r2SCAN gives Mg5S3Te2 (I-4m2) a formation energy from the elements of -1.4 eV per atom. MACE-MPA-0 (machine-learned potential) gives AISe (R-3m) (+1.5% (11-20) biaxial strain, out-of-plane dimension fixed) an elastic strain energy of 3.786 meV atom⁻¹ and a mean biaxial stress (tension positive) of 1.673 GPa. DD-r2SCANH+SOC predicts that NaVOCl4 (C2) (at the lattice parameters of NaTaOCl4) has a calculated lowest direct band-gap energy E_dir of 3.392 eV. HSE06 gives ScTiN (P3m1) (remark: without LO-TO splitting) a top zone-centre optical mode of 540 1/cm. SevenNet-l3i5 (machine-learned potential) gives Tl3TeBr (C2/m) (+1.5% (100) biaxial strain) an elastic strain energy of 0.527 meV atom⁻¹ and a mean biaxial stress (tension positive) of 0.129 GPa. r2SCAN predicts that Pd2AuCu (P4/mmm) has an electron-phonon resistivity at 300 K of 3 uOhm cm. HSE06 gives InAlPAs (P-4m2) a calculated lowest direct band-gap energy E_dir of 1.947 eV. Experimentally, MgCrO4 (Cmcm) has a volume of 11.78 Å³/atom (diffraction). AM05 gives magnesium chromate(VI) (Cmcm) a mean atomic volume of 12 A^3/atom. r2SCAN gives Zn2GeSiN4 (Pm) (remark: doubtful) a harmonic mean of the directional hole effective masses of 1.144 m_0. HSE06 predicts that Ti3WZn2 (P4/mmm) has a mean atomic volume of 16 A^3/atom. LDA+U+SOC predicts that Cs2SrMnI2Br4 (I4/mmm) has a harmonic mean of the directional hole effective masses of 1.137 m_0, a largest atomic spin magnetic moment of 4.578 μ_B and a maximum on-site orbital magnetic moment (absolute value) of 0.006 μ_B. r2SCAN predicts that MgInAlSe4 (I-4) (+0.5% (110) biaxial strain) has a mean atomic volume of 28 A^3/atom. PBEsol predicts that In2BiPO8 (Immm) has a highest Gamma-point phonon wavenumber of the calculated cell of 752.6 1/cm. BLYP predicts that ZrPtCu2 (P4/mmm) has a mean atomic volume of 17 A^3/atom. SevenNet-l3i5 (machine-learned potential) gives sodium orthotantalate (C2/m) a modulus of rigidity (Hill average) of 49.83 GPa, a Hill Young's modulus E_H of 123.5 GPa, a highest Gamma-point phonon wavenumber of the calculated cell of 700.8 1/cm, an isotropic Poisson ratio (VRH) of 0.239, a longitudinal wave velocity of the polycrystalline aggregate of 5.215 km/s and a polycrystalline transverse sound velocity of 3.055 km/s. HSE06+D3(BJ) gives HfTiSn2S4Se4 (P1) a mean atomic volume of 22 A^3/atom.